Task: estimate the HISS result for the Zr-V-W compound ZrV₄W [F4̄3m] (at p = 6 GPa).
Answer: min. optical phonon freq. at Γ (imag. as negative) 169.8 1/cm

Task: estimate the DFT (PBEsol) result for Au₂RbCsTe₂Se₄ [C2].
Answer: formation energy from the elements -0.44 eV per atom

Q: What does MS1 give for Au2AgAl [P4/mmm]?
A: The DOS near EF (about ±0.2 eV) is 0.263 states/eV per atom.

Q: What does DFT (PBEsol) give for C11b AlCr₂ (-2% uniaxial deformation along [100])?
A: The volume is 12.1 Å³ per atom.

Experimentally, RuB2 (Pmmn) has a volume of 8.97 Å³/atom (diffraction).
Task: estimate the r2SCAN+SOC result for ReB2-type RuB2 [P63/mmc].
Answer: volume 8.9 Å³ per atom

Q: What does DFT (PBEsol) give for VPtGa [P-62m]?
A: The calculated Eg is 0.00 eV.

Q: What does DFT (PBEsol) give for Sc2S2Te [Immm] (+4.5% biaxial strain in the (100) plane, other dimensions held)?
A: The min. optical phonon freq. at Γ (imag. as negative) is 51.11 1/cm.

Task: estimate the PET-OMAD-S (machine-learned potential) result for SrZnGa4 [P6/mmm].
Answer: volume 20.0 Å³ per atom

Task: estimate the DFT-LDA result for RbKO₂ (rubidium potassium oxide) [C2/c].
Answer: volume 19.0 Å³ per atom

Q: What does hybrid DFT (HSE06) give for V5RuGa2 [P-4m2]?
A: The DOS near EF (about ±0.2 eV) is 0.735 states/eV per atom.

Q: What does hybrid DFT (HSE06) give for BaY3 [P4/mmm]?
A: The DOS near EF (about ±0.2 eV) is 1.570 states/eV per atom and the mean Fermi speed is 2.530 10⁵ m/s.

Q: What does DFT (PBEsol) give for Mn₆SSe₂Te₃ [Pm] (remark: not the ground state)?
A: The formation energy from the elements is -0.02 eV per atom.

Task: estimate the hybrid DFT (HSE06) result for the Nb-Mo-Pt-Rh compound NbMo₄Pt₂Rh [P4̄m2].
Answer: min. optical phonon freq. at Γ (imag. as negative) 98.89 1/cm

Q: What does DFT (r2SCAN) give for Ag₂C (silver carbide) [Fm3̄m]?
A: The a is 5.602 Å, the ρ is 8.605 g cm⁻³, the average nearest-neighbour interatomic distance is 2.426 Å and the avg. distance from C to its 8 NNs is 2.426 Å.

Task: estimate the hybrid DFT (HSE06) result for Ca₄SnAs₇ (calcium tin arsenide) [Cm] (remark: doubtful).
Answer: excess enthalpy over a mechanical mixture of Cmcm CaSn₂ and Cmcm CaAs₂ 8.334 meV/atom

Q: What does PBEsol+DMFT give for TiGaAl2 [I4/mmm] (on the lattice of ZrGaAl2)?
A: The calculated Eg is 0.00 eV.

Task: estimate the G0W0+BSE result for Mg₂SrTeO₆ [R3̄] (at p = 7.5 GPa).
Answer: binding energy of the first direct exciton 1.361 eV, excitation energy of the lowest-lying bright excitonic state 6.335 eV and n_BSE(589 nm) 1.794

Q: What does DFT (r2SCAN) give for zinc-blende ZnS [F-43m] (-3% biaxial strain in the (111) plane, other dimensions held)?
A: The average nearest-neighbour interatomic distance is 2.284 Å, the min. S–1NN distance is 2.284 Å and the maximum distance from S to its first-shell neighbors is 2.294 Å.

Task: estimate the PET-OMat-S (machine-learned potential) result for Hf4GeSn3 [P-43m].
Answer: volume 33.3 Å³ per atom

Q: What does DFT (PBEsol) give for the Ru-Ni compound Ru₂Ni [I4/mmm] (lattice fixed to that of Ru₂Pt)?
A: The DOS near EF (about ±0.2 eV) is 1.283 states/eV per atom, the mean Fermi speed is 3.654 10⁵ m/s, the orientationally averaged unscreened plasma frequency is 6.514 eV, the basal-plane Drude plasma energy ħω_p is 7.018 eV, the unscreened plasma frequency along c is 5.364 eV and the mean ρ0 × λ over crystal directions is 5.525 10⁻¹⁶ Ω m².

Q: What does DFT-LDA give for the Cu-Al-Ni compound Cu₃AlNi₂ [P3m1] (lattice fixed to that of Ru₃AlNi₂)?
A: The calculated Eg is 0.00 eV.

Q: What does DFT-LDA give for Y₄SeS₃Cl₄ [Fmm2] (remark: doubtful: it includes the strain energy of another functional's geometry)?
A: The formation energy from the elements is -2.32 eV per atom.

Q: What does DFT (PBEsol) give for RuPtNi2Ge2 [P4mm] (remark: without LO-TO splitting)?
A: The highest phonon wavenumber at q = 0 (without LO–TO splitting) is 290 1/cm.

Experiment gives unstrained SnS (orthorhombic, Pnma) a band gap of 1.08 eV.
Q: What does HSEsol give for α-SnS [Pnma] (-1% biaxial strain in the (100) plane)?
A: The calculated Eg is 1.17 eV.

Q: What does hybrid DFT (HSE06) give for Ti4InN2S [P-6m2] (remark: doubtful: it includes the strain energy of another functional's geometry)?
A: The formation energy from the elements is -1.43 eV per atom.

In the lab, unstrained WMoS4 (alloy, P63/mmc) shows a band gap of 1.4 eV (photoluminescence at ambient conditions).
Q: What does N12-SX give for WMoS₄ (tungsten molybdenum sulfide) [P6̄m2] (+4.5% biaxial strain parallel to (0001))?
A: The calculated Eg is 0.44 eV.

Task: estimate the GAM result for SnCs₂F₃Br [I4mm].
Answer: hole conductivity effective mass (directional harmonic mean) 1.385 m0

Task: estimate the HSE06+BSE result for AgTaCl₆ (silver tantalum chloride) [R3̄] (+1.5% biaxial strain parallel to (0001)).
Answer: binding energy of the first direct exciton 0.895 eV and excitation energy of the lowest-lying bright excitonic state 2.715 eV

Q: What does MACE-MPA-0 (machine-learned potential) give for In₂ZnGeO₆ [R3]?
A: The min. optical phonon freq. at Γ (imag. as negative) is 79.83 1/cm.

Task: estimate the DFT (r2SCAN) result for Ag₂CsCl₂I [P2₁/m].
Answer: avg. distance from Ag to its 2 NNs 2.613 Å

Task: estimate the vdW-DF2 result for K4Ta3NbO12 [Im-3m].
Answer: average electron effective mass 0.44 m0

Task: estimate the RPA@r2SCAN result for Al₂SbAs [P4/mmm] (remark: doubtful: the cell and its end members may not have kept one structure).
Answer: excess enthalpy over a mechanical mixture of Fm3̄m AlAs and Fm3̄m AlSb 70.00 meV/atom